DFT results

DD-r2SCANH gives scheelite-type yttrium vanadate (space group #88) a computed width of the largest electronic gap close to EF of 5.148 eV and a computed energy separation between the highest filled and lowest empty states of 5.148 eV. Experiment gives YVO4 (I41/amd) an optical gap of 4.0 eV (approximate absorption edge). HSE predicts that Ba₃CaTeSe₃ (space group #38) has an atomic volume of 35.5 Å³ per atom. HISS gives the (001) facet of rock-salt thorium nitride (15.4 Å film) an electronic DOS in a window of about ±0.2 eV centered on the Fermi energy of 0.351 states/eV per atom. HSE gives the (010) surface of HgN2 (space group C2/m) (8.7 Å film) a computed lowest direct band-gap energy E_dir of 2.382 eV. GGA-PBEsol gives NbMo₃Al₄ (space group #107) an atomic volume of 15.5 Å³ per atom. LDA predicts that the (110) facet of BaGeAs₂ (space group #122) (15.8 Å film) has an electron affinity of 3.39 eV. GGA-PBEsol predicts that a vanadium-for-Cr substitution in CrRu₂Sn (space group #166) (1 in 8) has a spin polarization near the Fermi level of 10.96 %, a total spin moment per cell of 2.323 μ_B and a largest atomic spin magnetic moment of 2.419 μ_B. optB88-vdW predicts that the neutral Sr vacancy (V_{Sr}) in Sr₂In₃ (space group #43) (30-atom cell, In-rich) (remark: doubtful: it includes the strain energy of another functional's geometry) has a defect formation enthalpy ΔHf of 1.24 eV. r²SCAN gives a sheet of Nb2Sn3S7Se3 (space group Cm) (1 layer) (remark: doubtful: it includes the strain energy of another functional's geometry) a heat of formation of -0.68 eV atom⁻¹. r²SCAN predicts that a neutral As-on-Sb antisite in InGa3As2Sb2 (space group Cmm2) (32-atom cell, from the pure elements) has a defect formation enthalpy ΔHf of -0.44 eV. r2SCAN+SOC gives a Si-for-Ga substitution (Si_{Ga}) in Hf₄ZnGa (space group #124) (1 in 4) an electronic DOS in a window of about ±0.4 eV centered on the Fermi energy of 0.975 states/eV per atom. GGA-PBEsol predicts that Sr₂In₂O₅ (space group #12) has an atomic volume of 14.7 Å³ per atom. As measured, Sr2In2O5 (Ima2) has a volume of 15.46 Å³/atom (diffraction). r2SCAN+SOC predicts that the (110) facet of Y₂HfN₃ (space group #139) (9.5 Å film) has an electronic DOS in a window of about ±0.2 eV centered on the Fermi energy of 0.193 states/eV per atom. r²SCAN gives ScZrN₂ (space group #123) an atomic volume of 11.7 Å³ per atom. WC predicts that the (110) facet of SrPtIn₄ (space group #63) (4.4 Å film) has an electronic DOS in a window of about ±0.2 eV centered on the Fermi energy of 0.708 states/eV per atom. HSE predicts that Ge2SeO3 (space group P21) has a computed bandgap of 3.49 eV. r²SCAN predicts that a neutral Pd vacancy in Fe3PtPd2 (space group Pmmm) (36-atom cell) has an electronic DOS in a window of about ±0.4 eV centered on the Fermi energy of 0.666 states/eV per atom, a spin polarization near the Fermi level of -60.76 %, a total spin moment per cell of 63.23 μ_B and a largest atomic spin magnetic moment of 3.317 μ_B. GGA-PBEsol gives ZrNb₂Pt (space group #40) an electronic DOS in a window of about ±0.4 eV centered on the Fermi energy of 0.805 states/eV per atom. GGA-PBEsol predicts that Sc₃Ru₂Ir (space group #164) has a bulk modulus K of 167 GPa. HSE predicts that a neutral Tl antisite on the Lu site (Tl_{Lu}) (8-fold site) in Lu₅Tl₃ (space group #193) (32-atom cell, Tl-rich) (remark: doubtful: it includes the strain energy of another functional's geometry) has a defect formation enthalpy ΔHf of 0.64 eV. r²SCAN predicts that the (001) facet of rutile plumbic oxide (3.4 Å film) has a ⟨dNN⟩ of 2.081 Å, a z_max − z_min of the slab's atomic positions of 2.205 Å and a closest atom–atom distance of 2.081 Å. GGA-PBEsol predicts that the (110) surface of BaScAuS3 (space group Cmcm) (7.6 Å film) has an electron affinity of 3.37 eV. MACE-MPA-0 (machine-learned potential) gives ZnTa₂N₄ (space group #227) a bulk modulus K of 184 GPa. r²SCAN predicts that the (100) facet of Cu₅Al₂Si (space group #139) (3.8 Å film) has a workfunction of 4.50 eV. r²SCAN gives a neutral F vacancy in InCdGaF6 (space group P312) (27-atom cell, from the pure elements) a defect formation enthalpy ΔHf of 5.16 eV. r2SCAN+D3(BJ)-ATM predicts that neutral interstitial Ir (Irᵢ) in Y₈IrZn₂ (space group #2) (33-atom cell) has an electronic DOS in a window of about ±0.4 eV centered on the Fermi energy of 0.792 states/eV per atom. r²SCAN predicts that a Bi-for-Cr substitution (Bi_{Cr}) (site 2 of 2) in Cr₂MoVO₆ (space group #146) (1 in 8) has an electronic DOS in a window of about ±0.4 eV centered on the Fermi energy of 0.201 states/eV per atom, a spin polarization near the Fermi level of -98.45 %, a total spin moment per cell of 1 μ_B and a largest atomic spin magnetic moment of 2.582 μ_B. r²SCAN gives a Pt-for-Cu substitution (Pt_{Cu}) in CuPS₃ (space group #136) (12.5% Pt) a lattice parameter a of 5.329 Å, a cell parameter along the c axis of 14.93 Å, a mean dopant-site bond length (CN = 4) of 2.359 Å and a ΔV/V (per-atom volumes) of 0.587 %. LDA predicts that the (100) facet of ScNbSi (space group #129) (9.6 Å film) has a computed bandgap of 0.00 eV. GGA-PBEsol predicts that the (112̄0) facet of TaW₂MoP₄ (space group #187) (6.5 Å film) has an electronic DOS in a window of about ±0.2 eV centered on the Fermi energy of 0.819 states/eV per atom. SevenNet-0+D3(BJ) (machine-learned potential) gives neutral Ar in an interstitial position (Arᵢ) in La₂SnI₂ (space group #164) (35-atom cell, from the pure elements) (remark: doubtful: it relaxed to a cell whose proportions differ from the given one's by over 8%) a defect formation enthalpy ΔHf of 0.17 eV. r²SCAN gives the (010) facet of PbFe₂SnO₆ (space group #31) (11.0 Å film) (remark: not the ground state; doubtful) a workfunction of 4.41 eV.